Calculated properties

formula  space group  case  functional  remark  result  experiment
TiIn3  I4/mmm  (100) surface, 4.2 Å film  DFT-LDA  doubtful: it includes the strain energy of another functional's geometry  surface energy 1.19 J/m2  -
bismuth selenoiodide  Pnma  -  GGA-PBEsol  -  volume 32.0 Å³/atom  volume 32.34 Å³/atom (293 K, diffraction)
(010)-oriented Ga5PAs2Sb2 surface  Cm  8.2 Å slab  HISS  -  calculated smallest direct gap 1.721 eV  -
(101)-oriented TaNb2Mo3 surface  P4/mmm  6.1 Å slab  r²SCAN+SOC  -  calculated band gap 0.00 eV  -
Ga3AlP3As  Pmm2  Si substituting for Ga (site 3 of 3), 1 in 12  r²SCAN  -  lattice constant a 3.882 Å; lattice constant b 3.895 Å; lattice constant c 10.99 Å; mean distance from the doped site to its 4 nearest neighbours 2.338 Å; change in volume per atom -0.649 %  -
La6Co2N  C2/m  -  SevenNet-0 (machine-learned potential)  doubtful: it relaxed to a cell whose proportions differ from the given one's by over 8%  lowest optical phonon at the zone centre (negative if imaginary) 10.08 cm⁻¹  -
magnesium aluminate spinel  -  Zn_Al, substituted fraction x = 1/16  HSE  doubtful: it includes the strain energy of another functional's geometry  substitution energy 7.00 eV  -
Nb3Se12I  P4/mnc  -  PET-OMat-S (machine-learned potential)  -  elastic constant C44 4.67 GPa; Poisson's ratio (Hill average) 0.266  -
ordered Hg0.2Zn0.8Te  I-4m2  -  r²SCAN+D3(BJ)+SOC  -  calculated smallest direct gap 0.852 eV  -
(010)-oriented Na2CrF4 surface  P2_1/c  4.7 Å slab  HSE  -  surface energy 0.29 J/m2  -
Ti3Pd5  Ibam  -  HSE  -  density of states within about 0.4 eV of the Fermi level 0.469 states/eV per atom  -
Mo2BC  Cmcm  -  r²SCAN+SOC  doubtful: it includes the strain energy of another functional's geometry  formation energy -0.31 eV/atom  -
UFe4Al8  C2/m  Cd_Al (12-fold site), substituted fraction x = 1/16  GGA-PBEsol  -  density of states within about 0.4 eV of the Fermi level 0.993 states/eV per atom; spin polarisation near the Fermi level 21.48 %; net spin moment of the cell 13.25 μB; largest spin moment on one atom 1.419 μB  -
ScPdSi  P-6m2  -  PET-MAD-S 1.6 (machine-learned potential)  -  lowest optical phonon at the zone centre (negative if imaginary) 109.3 cm⁻¹  -
TbPt2In  P6_3/mmc  -  HISS  -  net magnetic moment 1.56 μB/atom  -
half-Heusler VRuSb  -  -  GGA-PBEsol  -  volume 17.8 Å³/atom  -
SnSi5C4Ge2  Pmm2  B_C (site 1 of 4), substituted fraction x = 1/16  r²SCAN+D3(BJ)-ATM  -  density of states within about 0.4 eV of the Fermi level 0.101 states/eV per atom  -
wurtzstannite copper zinc silicon selenide  -  Sb_Zn, substituted fraction x = 1/4  PBEsol+D3  doubtful  calculated widest gap near the Fermi level 0.259 eV  undoped Cu2ZnSiSe4 (wurtz-stannite, Pmn21): band gap 2.2 eV (indirect, E parallel to c, extrapolated to 0 K)
BaSrIn4P4  P2/m  -  HSE  doubtful: it includes the strain energy of another functional's geometry  energy of mixing from SrIn2P2 and BaIn2P2 in the R-3m structure 3.860 meV/atom  -
Ga3AlAs2Sb2  Pm  neutral Sb_i, 32-site supercell, all Δμ = 0 relative to the elemental phases  DFT-LDA  doubtful: it includes the strain energy of another functional's geometry  formation energy 2.39 eV  -
WO3  Pbcn  Mg substituting for W, 1 in 8  r²SCAN  doubtful: the run may have ended in a false, metastable or unconverged electronic or spin state  net spin moment of the cell 2 μB; largest spin moment on one atom 1.436 μB  -
CsNbP2O8  C2/m  neutral H interstitial, 36-atom cell  LDA+U  doubtful  net spin moment of the cell 0.003 μB; largest spin moment on one atom 0.001 μB  -
(101)-oriented Ti2Ni2Ga surface  P4/mbm  9.6 Å slab  HSE  -  calculated band gap 0.00 eV  -
Li2TeF6  P312  -  GGA-PBEsol  -  hole mass (harmonic mean over directions) 2.144 m_e; shear modulus (Hill average) 15.02 GPa; Young's modulus (Hill average) 39.89 GPa; elastic constant C11 71.03 GPa; elastic constant C12 32.52 GPa; elastic constant C13 23.10 GPa  -
Ca2NbPt3Ge4  P-4m2  neutral V_Ge (site 1 of 3), 30-site supercell, all Δμ = 0 relative to the elemental phases  GGA-PBEsol  -  formation energy 1.18 eV  -
GaAl6As7  I-4m2  neutral V_As (site 1 of 4), 28-site supercell, all Δμ = 0 relative to the elemental phases  MACE-MPA-0 (machine-learned potential)  -  formation energy 3.07 eV  -
Ca2ScPt7P3  I-4m2  neutral Pt vacancy (site 1 of 4), 26-atom cell, from the pure elements  r²SCAN+D3(BJ)-ATM  doubtful: it includes the strain energy of another functional's geometry  formation energy 2.41 eV  -
ZrTi2PdO  I4/mcm  -  HSE  -  density of states within about 0.4 eV of the Fermi level 0.545 states/eV per atom  -
(001)-oriented Y2Pt6Al surface  C2/m  12.0 Å slab  r²SCAN+SOC  -  density of states within about 0.2 eV of the Fermi level 0.441 states/eV per atom  -
Sr8AuP5  I-4  O_P (site 2 of 2), substituted fraction x = 1/10  r²SCAN  doubtful: the result may have an error that comes from the set-up or the analysis  mean distance from the doped site to its 8 nearest neighbours 3.127 Å  -
(11-20)-oriented La2Pt3NiIn2 surface  P3m1  4.6 Å slab  PET-OMat-S (machine-learned potential)  -  surface energy 0.82 J/m2  -
germanium telluride  -  neutral V_Te in a sheet, supercell of 32 atoms  HSE  -  calculated widest gap near the Fermi level 1.673 eV; calculated gap between filled and empty levels 1.673 eV  -